First-principles data

monoclinic Ga$_{2}$PAs (space group P2$_{1}$/m, monoclinic) | MS-B86bl | calculated band gap: 0.7 eV; vs experimental value: Ga2PAs (alloy, F-43m): band gap 2.0 eV (300 K)
ilmenite-type ZnSnO3 (space group R-3) | r2SCAN+D3(BJ)-ATM | calculated widest gap near the Fermi level: 2.234 eV | calculated gap between filled and empty levels: 2.234 eV; vs experimental value: optical gap 3.7 eV (at an unstated temperature, by optical absorption)
tetragonal RuPt$_{3}$ (space group P4/mmm, tetragonal) | PET-MAD-S 1.6 (machine-learned potential) | volume: 15 Å³ per atom
monoclinic Mg$_{4}$CuGa (001) (space group C2/c, monoclinic), 7.2 Å thick film | DFT (LDA) | work function: 3.4 eV